Within band alignment in G0W0 (on r2SCAN's bands), the (011) surface of monazite-type LaAsO4 (space group P21/c) is found to have a G₀W₀ ionisation potential (IP) of 9.08 eV and an EA (G0W0, most stable surface) of 1.70 eV. Within r2SCAN meta-GGA, RbAu$_{4}$Sn$_{5}$ (space group P$\bar{6}$m2) is found to have a mass density of 9.08 g/cm3, an atomisation energy per atom of 3.25 eV atom⁻¹ and a density of states at the Fermi level of 0.324 per eV per atom. A (111)-oriented surface of B2 YRh (space group Pm$\bar{3}$m) was studied in r2SCAN+rVV10, where its surface formation energy equals 1.8 J/m^2. Within HSE06 hybrid DFT, YCuTe$_{2}$ (space group P3m1) is found to have a calculated E$_{g}$ of 1.2 eV. As measured, YCuTe2 (low-temperature trigonal, P-3m1) has a band gap of 0.6 eV (ceramic). Within r2SCAN solubility by mass action in a pair-diffusion simulation, Si:As (20 nm, 4×10²⁰ cm⁻³) on Si:Ga (1×10¹⁸ cm⁻³) annealed for 0.02 s at 1200 °C is found to have an active dopant conc. (surface) of 16.5 10¹⁹ cm⁻³. Rb3MgH5 (space group I4/mcm) was studied in r2SCAN meta-GGA, where its cell volume per atom equals 21 Å³ per atom. In the lab, Rb3MgH5 (P4/ncc) shows a volume of 22.23 Å³/atom (diffraction). Within DFT (PBEsol), Si(111) terminated with 2/3 Sb and 1/3 As is found to have a grafting energy of -0.714 eV per site. Within VASP (rev-vdW-DF2), TON-SiO$_{2}$ (313 K, 5.5 bar) (10% CF$_{4}$ in N$_{2}$, desorption at 0.02 bar) is found to have a working capacity of 0.340 mmol/g. Within DFT (PBE), the (001) surface of Re2Al (space group I4/mmm) is found to have a surface formation energy of 2.7 J/m^2. Within r2SCAN+rVV10, VS (space group Pmmn) is found to have a mass density of 4.39 g/cm3, an E$_{hull}$ (compound itself excluded from the hull) of 112 meV/atom and an atomisation energy per atom of 5.23 eV atom⁻¹. As measured, VS (phase not stated) has a density of 4.89 g/cm³. Within HSE06 hybrid DFT, TaBO4 (space group I41/amd) is found to have a calculated E$_{g}$ of 5.2 eV. Within our DFT code (LDA), the 1:1:1 F/NC/P-terminated Si(111) surface (ε = +3%) is found to have a grafting energy of -0.303 eV per site, an ionization potential of 7.07 eV and an E$_{vac}$ − E$_{CBM}$ of 6.79 eV. K$_{8}$(O$_{2}$)(PO$_{4}$)$_{2}$ (space group C2/m) was studied in HSE06 hybrid DFT, where its calculated smallest direct gap equals 4.01 eV. Within r2SCAN+D3, LaOBr (space group P4/nmm) is found to have a heat of formation of -3.3 eV atom⁻¹. Within VASP (PBE, half hole), the Si(O)–O–Si dimer capped with F (left) and NH$_{2}$ (right) at a strain of +1% is found to have a Si 2p core-level shift of the right atom of 1.37 eV. Within r2SCAN meta-GGA, MgSiO$_{3}$ perovskite is found to have a cell volume per atom of 8 Å³ per atom. Experimentally, it has a volume of 8.12 Å³/atom (diffraction). Within r2SCAN meta-GGA, a (11$\bar{2}$6)-oriented surface of Ba$_{3}$Y$_{4}$O$_{9}$ (space group R3) is found to have a surface formation energy of 1.1 J/m^2. Within HSE06 hybrid DFT, CuZnBr$_{3}$ (space group C222) is found to have a calculated smallest direct gap of 2.97 eV. NbNiSi (space group Pnma) was studied in r2SCAN meta-GGA, where its magnetization M equals 0.0 μ_B/atom. AlOBr (space group Pmmn) was studied in r2SCAN+rVV10, where its calculated E$_{g}$ equals 4.9 eV. Within r2SCAN meta-GGA, a (010)-oriented surface of CrB-type CaSi is found to have a surface formation energy of 0.6 J/m^2. Within r2SCAN meta-GGA, Ti$_{4}$NbSn$_{3}$ (space group P$\bar{3}$1m) (remark: the magnetic order is undecided) is found to have a magnetization M of 0.0 μ_B/atom. Within DFT (PBE), IrBe (space group Pm-3m) is found to have a calculated E$_{g}$ of 0.0 eV. kermesite (Sb$_{2}$OS$_{2}$) was studied in r2SCAN+rVV10, where its heat of formation equals -0.7 eV atom⁻¹.